SevenNet-l3i5 (machine-learned potential) run on monoclinic Lu1 Mg4 Rb1 Sb4 (space group P2/m, no. 10) finished: average volume per atom = 30.0 Å³ per atom
r²SCAN+D3(BJ) run on Mg4SiGe (space group R-3m) finished: ΔE_f = -0.28 eV/atom
MACE-MPA-0+D3(BJ) (machine-learned potential) run on tetragonal Ag4 Br1 Cl1 I2 (space group I4mm, no. 107) (remark: doubtful: it relaxed to a cell whose proportions differ from the given one's by over 8%) finished: average volume per atom = 27.5 Å³ per atom
DFT (PBEsol) run on trigonal As1 In2 P1 (space group P3m1, no. 156), P_In^{0} (next to 1 As and 3 P), 36-atom cell finished: average outward breathing displacement of the defect's nearest neighbours = -0.141 angstrom, maximum host-atom displacement = 0.223 angstrom
MACE-MPA-0+D3(BJ) (machine-learned potential) run on monoclinic Ge1 O8 Si3 (space group C2/m, no. 12), Va_O^{0} (site 1 of 3), 36-atom cell, from the pure elements finished: E_f = 6.10 eV
DFT (PBEsol) run on triclinic Ge1 In1 O7 Sc1 Si1 (space group P1, no. 1) finished: average volume per atom = 12.2 Å³ per atom
DFT (PBEsol) run on rhombohedral I1 Li4 N1 (space group R-3m, no. 166), Va_Li^{0} (6-fold site), 24-atom cell (remark: doubtful) finished: cell spin magnetic moment = 1 μ_B
PBE+D3(BJ) run on monoclinic S5 Te1 W3 (space group Cm, no. 8), 2D slab, 2 layers finished: mean nearest-neighbor separation = 2.439 angstrom, thickness t measured between outermost atomic centres = 9.969 angstrom, average interlayer spacing = 6.392 angstrom
DFT (PBEsol) run on trigonal Cr1 Fe1 Te2 (10-10) surface (space group P-3m1, no. 164), 3.5 Å film finished: magnetization M = 1.44 μB per atom
DFT (PBEsol) run on wurtzite indium nitride (10-10) surface, 12.3 Å film finished: calculated smallest valence-to-conduction band gap at the same k-point = 0.216 eV; vs expt.: bulk InN (P63mc): band gap = 0.7 eV (approximate)
DFT-LDA run on ZrPtSiGe (space group Pmm2) finished: density = 9.774 g cm⁻³, mean nearest-neighbor separation = 2.564 angstrom, cell parameter a = 3.680 angstrom, lattice constant b = 7.314 angstrom, lattice constant c = 4.886 angstrom, mean separation ⟨d⟩ between silicon and its 8 closest neighbors = 2.656 angstrom
PBE+D4 run on rhombohedral Ca1 Cd1 F4 (11-20) surface (space group R-3m, no. 166), 5.7 Å film finished: CBM depth below vacuum = 3.12 eV
DFT (PBE) run on trigonal Be1 Se2 Zn1 (11-20) surface (space group P3m1, no. 156), 3.9 Å film finished: valence band maximum below the vacuum level = 6.25 eV
r2SCAN meta-GGA run on orthorhombic manganese selenite (100) surface (space group Pnma, no. 62), 12.0 Å film (remark: not the ground state) finished: specific surface energy = 0.56 J m-2
r2SCAN meta-GGA run on cubic aluminum antimonide (110) surface (space group F-43m, no. 216), 17.6 Å film finished: valence band maximum below the vacuum level = 5.07 eV; vs expt.: ionisation energy = 5.22 eV (single crystal, (110) face, 2e+17 carriers per cm³, 300 K, p-type, photoemission threshold)
r2SCAN meta-GGA run on trigonal Ga1 In2 N3 (space group P3m1, no. 156), Mg_In (site 2 of 2), 25% Mg (remark: doubtful: the moment doesn't fit the electron count, so bands are partly filled on this k-mesh) finished: cell spin magnetic moment = 0.809 μ_B, highest spin magnetic moment among all atomic sites = 0.598 μ_B
HSE06 hybrid DFT run on rhombohedral bismuth telluride (space group R-3m, no. 166), 2D slab, 2 layers finished: calculated band-gap energy = 0.88 eV; vs expt.: Bi2Te3 (R-3m): band gap = 0.5 eV (film, 1 layer, In situ ARPES)
DFT-LDA run on copper, (110)-cut slab, about 10 Å thick, with Fe for the outermost Cu finished: work function φ = 3.84 eV
DFT (PBEsol) run on α-PbF2 (space group Pnma), In substituting for Pb, 25% In finished: cell parameter a = 6.404 angstrom, lattice constant b = 3.804 angstrom, lattice constant c = 7.516 angstrom, average distance from the dopant site to its 7 nearest neighbors = 2.376 angstrom, relative change in volume per atom = -3.125 %
DFT (PBE) run on Cr3GeN (space group P-421m) finished: calculated band-gap energy = 0.00 eV
DFT (PBE) run on tetragonal platinum dibismuthide (space group I4/mmm, no. 139) (remark: doubtful: it includes the strain energy of another functional's geometry) finished: ΔE_f = -0.10 eV/atom
DFT (PBEsol) run on trigonal Pd1 Se1 Te1 (space group P3m1, no. 156), S_Te, 1 in 9 finished: cell parameter a = 3.872 angstrom, lattice constant c = 4.875 angstrom, average distance from the dopant site to its 3 nearest neighbors = 2.400 angstrom, relative change in volume per atom = -1.300 %
PBE+D3(BJ) run on rhombohedral Bi1 Sb1 Se3 (space group R3m, no. 160), 2D slab, 1 layer (remark: doubtful) finished: valence band maximum below the vacuum level = 5.66 eV
PBE+D3(BJ) run on hexagonal Mo1 S4 Zr1 (space group P-6m2, no. 187), Zr_Mo^{0}, 24-atom cell (remark: doubtful: the average over energy may be far from the value at the Fermi level itself, and can even change the other way) finished: DOS within ~0.4 eV of E_F = 0.388 states/eV per atom
r2SCAN meta-GGA run on WZr3Se8 (space group Pmm2) finished: DOS within ~0.4 eV of E_F = 0.380 states/eV per atom
PBE+D3(BJ) run on Si2N2O (space group Imm2) finished: calculated band-gap energy = 5.04 eV
HSE06@PBE run on orthorhombic tin monosulfide (010) surface (space group Pnma, no. 62), 8.1 Å film finished: CBM depth below vacuum = 3.88 eV; vs expt.: SnS (Pnma): electron affinity = 3.65 eV (single crystal, 300 K, XPS and IPES)
SevenNet-0 (machine-learned potential) run on monoclinic Hf5 N6 Nb1 (100) surface (space group C2/m, no. 12), 14.2 Å film finished: specific surface energy = 2.19 J m-2
r²SCAN+rVV10 run on SnGeO4 (space group Cmmm), In substituting for Ge, 1 in 4 finished: calculated largest gap near E_F = 1.933 eV, calculated energy of the lowest unoccupied state relative to the highest occupied state = 0.000 eV
DFT (PBE) run on rocksalt niobium carbide (001) surface, 13.4 Å film finished: specific surface energy = 1.37 J m-2; vs expt.: NbC (Fm-3m): mean surface energy = 2.35 J/m²
HSE06 hybrid DFT run on Cs2TiCl3Br3 (space group R3m), (11-20) surface, 11.1 Å film finished: calculated smallest valence-to-conduction band gap at the same k-point = 2.916 eV
SCAN run on monoclinic O14 S2 Si4 Sn1 Zr3 (space group Pm, no. 6) (remark: doubtful) finished: direction-averaged hole mass m_h (harmonic mean) = 1.533 m_e